First-principles data

copper / vdW-DF-C09 / theoretical band gap Eg: 0.00 eV [measured: band gap 0 eV (a metal, no gap)]
In4SSe2Te in R3m, #160 / LDA / theoretical band gap Eg: 0.00 eV
CdHgS4Zn2 in P3m1, #156, -1.2% (0001) biaxial strain / PBEsol0 / theoretical band gap Eg: 2.16 eV
TlSe-type In0.5Ga0.5Se, -3% (100) biaxial strain / rVV10 / theoretical band gap Eg: 0.00 eV
PtFeNi2 in Pmmm / revPBE (remark: not the ground state) / theoretical band gap Eg: 0.00 eV
SnSb2Te4 in R-3m, +1.6% biaxial strain in the (0001) plane, other dimensions held / LDA (remark: doubtful: the gap is so narrow that the bands may be crossed or inverted) / theoretical band gap Eg: 0.09 eV
rock-salt calcium telluride / GGA-PBEsol / theoretical band gap Eg: 1.36 eV [measured: optical gap 4.1 eV]
manganese bismuth in P6_3/mmc, #194, under 3 GPa / revTPSS / theoretical band gap Eg: 0.00 eV [measured: MnBi (low-temperature phase, NiAs type, P63/mmc) at ambient pressure: band gap 0 eV (metallic, no gap)]